crystal & symmetry & system & method & remark & result & measured \\
\hline
TeMoO6 & No. 127 & - & DFT-PBEsol & doubtful: the gap is so narrow that the bands may be inverted & hole conductivity effective mass (directional harmonic mean) 1.649 m_0 & - \\
ordered Cd0.5Zn0.5S & No. 156 & - & PBE+U & - & conduction-band effective mass 0.16 m_0 & - \\
ordered Sn0.5Ge0.5Se & - & 2D form & DFT (LDA) & - & lowest optical-branch frequency at the BZ center (negative for an imaginary mode) 62.98 cm⁻¹ & - \\
2H beta-gallium selenide & - & strained +2.25% in shear between [1-100] and [0001] & HSE06@PBE & - & calculated smallest valence-to-conduction band gap at the same k-point 1.594 eV & unstrained GaSe (P63/mmc): smallest direct gap = 1.97 eV (powder, diffuse reflectance) \\
Ca3BiCl3 & Pm-3m & - & DFT-PBEsol & - & hole conductivity effective mass (directional harmonic mean) 0.313 m_0 & - \\
Ni2CuAl3 & Pm & - & DFT-PBE & - & near-Fermi-level density of states (DOS, window half-width ≈ 0.2 eV) 0.424 states/eV per atom & - \\
LiCrAsCl & No. 156 & - & PBEsol+U & - & lowest optical-branch frequency at the BZ center (negative for an imaginary mode) 99.86 cm⁻¹ & - \\
LiFeS2O8 & C2/m & +1.5% biaxial strain in the (100) plane & DFT-PBEsol & - & net magnetic moment μ 0.42 Bohr magnetons per atom & - \\
copper gallium sulfide (CuGaS2) & No. 156 & (0001) biaxial strain, ε = -1% & PET-OMat-S (machine-learned potential) & - & mean atomic volume 19.1 Å³/atom & unstrained CuGaS2 (I-42d): volume = 18.72 Å³/atom (diffraction) \\
D019 Fe3Sn & - & ferromagnetic configuration & DFT-PBEsol & - & net magnetic moment μ 1.73 Bohr magnetons per atom & Fe3Sn (P63/mmc): net moment = 1.7 μB/atom (at 2 K, by SQUID magnetometry, on a single crystal) \\
cesium monoantimonide (CsSb) & No. 194 & - & DFT-PBEsol & - & near-Fermi-level density of states (DOS, window half-width ≈ 0.2 eV) 4.089 states/eV per atom; average band velocity magnitude at EF 1.099 10⁵ m/s; energy relative to the P212121 phase 1093 meV/atom & - \\
ThAl2 & P6/mmm & +2.4% uniaxial strain along [0001] & MACE-MPA-0 (machine-learned potential) & - & lowest optical-branch frequency at the BZ center (negative for an imaginary mode) 137.2 cm⁻¹ & - \\
PbSi4Ge5 & No. 44 & - & SevenNet-0 (machine-learned potential) & - & K0 57 GPa & - \\
CaH12O6Br2 & P321 & -0.5% uniaxial strain along [0001] & DFT-PBEsol & doubtful & hole conductivity effective mass (directional harmonic mean) 1.252 m_0 & - \\
ordered Hf0.5Ti0.5SeTe & - & 2D form & DFT-PBEsol & doubtful & vacuum work function 4.96 eV & - \\
ordered Cd0.75Hg0.25S0.5Se0.5 & No. 25 & - & B3LYP & - & calculated smallest valence-to-conduction band gap at the same k-point 1.529 eV & - \\
MgY4ScFe2 & No. 166 & - & MS2 & doubtful: it includes the strain energy of another functional's geometry & formation enthalpy 0.20 eV/atom & - \\
cubic lanthanum aluminate & No. 221 & +3% axial strain along [110] at fixed cross-section & PBE+D4 & - & hole conductivity effective mass (directional harmonic mean) 0.934 m_0; energy relative to the unstrained structure 10.79 meV/atom; uniaxial stress (+ tensile, − compressive) 10.74 GPa & - \\
MoCoSi & No. 216 & - & DFT-r2SCAN & without LO-TO splitting & top zone-centre optical mode 323 cm⁻¹ & - \\
rock-salt LiCl & Fm-3m & - & revPBE & without LO-TO splitting & top zone-centre optical mode 144 cm⁻¹ & LiCl (Fm-3m): highest zone-centre phonon = 201 cm⁻¹ (film, far-infrared transmission) \\
ordered InP0.6As0.2Sb0.2 & No. 160 & - & DFT-PBEsol & doubtful: it relaxed to a cell whose proportions differ from the given one's by over 8% & formation enthalpy -0.14 eV/atom & - \\
WTiV2Si4 & No. 25 & (100) biaxial strain, ε = -2.25% & WC & - & near-Fermi-level density of states (DOS, window half-width ≈ 0.2 eV) 0.488 states/eV per atom & - \\
tantalum pentoxide (Ta2O5) & No. 65 & (001) biaxial strain, ε = +0.5% & rev-vdW-DF2 & - & hole conductivity effective mass (directional harmonic mean) 2.055 m_0; energy relative to the unstrained structure 1.231 meV/atom; average in-plane stress (tensile positive) 2.814 GPa & - \\
Ba3Al2Pb2 & No. 71 & in the Ba3Al2Sn2 lattice & DFT-r2SCAN & - & near-Fermi-level density of states (DOS, window half-width ≈ 0.2 eV) 0.323 states/eV per atom & - \\
Sn5SeTe4 & C2/m & - & PET-OMat-S (machine-learned potential) & - & G_VRH 19.83 GPa; Young's modulus (Voigt–Reuss–Hill average) 51.04 GPa & - \\
Ge & C2/m & - & DFT-PBEsol & - & mass density 6.544 g/cm^3; mean NN distance 2.876 Å; a-axis lattice constant 4.331 Å; lattice constant b 3.786 Å; lattice parameter c 3.111 Å; β angle of the conventional unit cell 133.7 deg & Ge (fcc, Fd-3m): density = 5.32 g/cm³ (293 K) \\
nickel disilicide (NiSi2) & No. 225 & (001) biaxial strain, ε = +3% & GFN1-xTB (tight binding) & without LO-TO splitting & top zone-centre optical mode 267 cm⁻¹ & - \\
Fe2CoZn & No. 123 & in the Fe2CoAl lattice & PET-OMat-S (machine-learned potential) & - & K0 143 GPa & - \\
MnRuAs & No. 189 & - & DFT-PBEsol & - & near-Fermi-level density of states (DOS, window half-width ≈ 0.2 eV) 0.512 states/eV per atom; DOS spin polarization near EF -28.84 %; maximum local spin moment 3.518 μB & - \\
Tb2Co21C6 & No. 225 & - & DFT-PBE & - & mean atomic volume 10.1 Å³/atom & - \\
Sn4SeS7 & - & sheet & DFT-PBE & doubtful & E_vac − E_CBM 5.24 eV & - \\
ordered In0.75Ga0.25N & No. 8 & - & DFT (LDA) & doubtful: it includes the strain energy of another functional's geometry & formation enthalpy -0.45 eV/atom & - \\